First-principles data

Compound, Space group, System, Theory, Average volume per atom [A^3/atom], experiment
tetragonal Ti2Zr2O, P4/mmm, -0.8% isotropic strain within the (110) plane, MACE-MPA-0 (machine-learned potential), 16.6, -
trigonal In4N2PAs, P3m1, -, DFT-r2SCAN, 20.9, -
monoclinic Zr4Ag, C2/m, -, DFT-PBEsol, 21.1, -
orthorhombic CaPd3Ge, Imma, -, DFT-PBEsol, 17.8, -
La2Sn2O7, Fd-3m, +1.5% uniaxial strain along [110], DFT-PBEsol, 14.0, -
InGaB2As4, Cm, -, DFT-r2SCAN, 19.0, -
Sn2GePb, I-42d, +0.75% uniaxial strain along [001], DFT-PBEsol, 32.8, -
C6Cl2N2S4, P21/c, +1.2% biaxial strain in the (001) plane, rVV10, 16.8, "unstrained C6Cl2N2S4 (P21/c): volume 16.90 Å³/atom (293 K, diffraction)"
Ti2Si5C7, R3m, -, DFT-r2SCAN, 11.1, -
monoclinic Ga6AlN2As5, Cm, -, DFT-PBEsol, 18.8, -
tetragonal Ta5Ni, P4/mmm, -, DFT-PBEsol, 16.5, -
YPt2B2C, I4/mmm, -1% uniaxial strain along [001], r2SCAN+SOC, 12.8, -
rhombohedral NaScS2, R-3m, uniaxial [11-20] strain of +3%, optPBE-vdW, 20.7, -
orthorhombic TiSiC2, Pmm2, -, DFT-PBEsol, 11.1, -
cubic Zn6NPBi2, Fm-3m, -, vdW-DF2, 21.5, -
monoclinic Cu4ScInAl2S4Se4, C2, -, CHGNet 0.3.0 (machine-learned potential), 21.7, -